Within HSE06 hybrid DFT, Bi2IBr (C2/m, No. 12) is found to have a theoretical band gap of 1.04 eV. When BiBr0.5I0.5 (alloy, C2/m) is measured, the band gap is 0.1 eV (77 K, laser ARPES on cleaved). Within HSE06@PBE, a 2D sheet of MoSeTe (P-3m1, No. 164) (2 layers) is found to have an electron affinity of 3.22 eV. A 2D sheet of In3AlGa2Se6 was studied in HSE06 hybrid DFT (remark: doubtful: it includes the strain energy of another functional's geometry), where its energy of mixing from InGaSe2 and InAlSe2 as such sheets equals -2.718 meV/atom. Within DFT (PBEsol), the (101) surface plane of bismuth oxytelluride (Bi2O2Te) (I4/mmm, No. 139) (7.7 Å film) is found to have an electron affinity of 3.34 eV. Within DFT-LDA, BiSbSe2Te (R3m, No. 160) (remark: doubtful: the gap is so narrow that the bands may be inverted) is found to have a hole mass (harmonic mean over directions) of 0.119 m_e. Within DFT (PBEsol), Co3InPbS2 (R-3m, No. 166) is found to have a lattice constant a of 5.294 Å and a lattice constant c of 13.47 Å. Within DFT (PBEsol), the (100) surface plane of vanadium disulfide (VS2) (P4_2/mnm, No. 136) (17.0 Å film) is found to have a theoretical band gap of 0.00 eV. RhCo3 (P-6m2, No. 187) was studied in DFT (PBE), where its density of states within about 0.4 eV of the Fermi level equals 1.047 states/eV per atom, its spin polarisation near the Fermi level equals -32.61 % and its largest spin moment on one atom equals 1.825 μB. Within DFT (PBE), yttrium niobate (YNbO4) (P2_1/c, No. 14) is found to have a volume of 13.4 Å³ per atom. Experimentally, YNbO4 (C2/c) has a volume of 12.22 Å³/atom (diffraction). Within DFT-LDA, the (0001) surface plane of C40 niobium disilicide (4.4 Å film) is found to have a work function of 4.58 eV. When NbSi2 (P6222) is measured, the work function is 4.18 eV (298 K). Within PBE+D3(BJ), BiSb3Se2S4 (Cm, No. 8) is found to have a mean distance from S to its 3 nearest neighbours of 2.779 Å. Within DFT (PBEsol), CsRbZn2Br6 (P-6m2, No. 187) is found to have a volume of 30.2 Å³ per atom. CsRbSnI4Br2 (I-4m2, No. 119) was studied in HSE06 hybrid DFT, where its theoretical band gap equals 0.99 eV. BiSbSTe2 (R3m, No. 160) was studied in r2SCAN+rVV10 (remark: without LO-TO splitting), where its highest zone-center phonon frequency equals 206 cm⁻¹. Within DFT (PBEsol), the (110) surface of Sc2CN (P4/mmm) (6.9 Å film) is found to have a density of states within about 0.2 eV of the Fermi level of 0.527 states/eV per atom. Within PBE+D3, a neutral As antisite on the Zn site (AsZn) in KZnAs (P6_3/mmc, No. 194) (24-atom cell) (remark: doubtful: the moment doesn't fit the electron count, so bands are partly filled on this k-mesh) is found to have a net spin moment of the cell of 0.556 μB and a largest spin moment on one atom of 0.087 μB. The (110) surface plane of Mo6C5 (C2/m, No. 12) (13.3 Å film) was studied in DFT (PBE), where its mean distance to the nearest neighbour equals 2.047 Å, its distance between the film's outermost nuclei equals 12.06 Å and its shortest distance between two atoms equals 1.959 Å. The (110) surface of rock-salt SnTe (Fm-3m) (13.6 Å film) was studied in DFT (PBE), where its theoretical smallest direct gap equals 0.443 eV. In the lab, bulk SnTe (NaCl type, Fm-3m) shows a band gap of 0.3 eV. Within DFT (PBE), Sn substituting for Ti in ZrTi2N3 (I4/mmm) (1 in 10) is found to have a substitution energy of 6.11 eV. Within DFT-LDA, a 2D sheet of PbZnSeTe (R3m, No. 160) (2 layers) is found to have a theoretical band gap of 0.87 eV. Hf3TiS8 (P2/m, No. 10) was studied in DFT-LDA, where its hole mass (harmonic mean over directions) equals 0.652 m_e. Within DFT-LDA, the (001) surface plane of Au3In (Pmmn, No. 59) (10.2 Å film) is found to have a work function of 4.98 eV. Within DFT (PBEsol), a neutral Sn vacancy in SnGe2SeTe2 (P3m1) (24-atom cell) is found to have a mean outward shift of the defect site's first shell of neighbours of 0.073 Å and a largest shift of a host atom of 0.268 Å. A neutral O vacancy defect (VO) (site 1 of 4) in CdZn3O4 (P3m1, No. 156) (32-atom cell, from the pure elements) was studied in SevenNet-l3i5+D3(BJ) (machine-learned potential), where its formation energy equals 4.17 eV. B-Ta2O5 (C2/c) was studied in r2SCAN meta-GGA, where its shortest distance between two atoms equals 1.843 Å. Fe2Ni2Tl2Te3S (C2, No. 5) was studied in DFT (PBEsol) (remark: not the ground state), where its formation energy equals -0.16 eV per atom. Within PBE+D3(BJ), a Te atom occupying a Br lattice site (TeBr) in bismuth tribromide (BiBr3) (P-31m, No. 162) (5.56% Te) is found to have a net spin moment of the cell of 0.999 μB and a largest spin moment on one atom of 0.417 μB. The (101) surface plane of NiGa2Se4 (I-42m, No. 121) (9.8 Å film) was studied in DFT (PBE), where its net magnetic moment equals 0.29 μB per atom. The (001) surface plane of TeSe (P4/mmm, No. 123) (9.4 Å film) was studied in DFT (PBEsol), where its surface energy equals 0.20 J/m². W2MoS6 (Cm, No. 8) was studied in HSE06@PBE, where its theoretical band gap equals 1.35 eV. Within r2SCAN meta-GGA, tetragonal hafnia is found to have a theoretical smallest direct gap of 5.275 eV. Measurements on HfO2 (phase not stated) find a smallest direct gap of 5.9 eV. A neutral Ge vacancy defect (VGe) in GeSi2C2Sn (I-4m2, No. 119) (54-atom cell, from the pure elements) was studied in r2SCAN meta-GGA, where its formation energy equals -0.06 eV.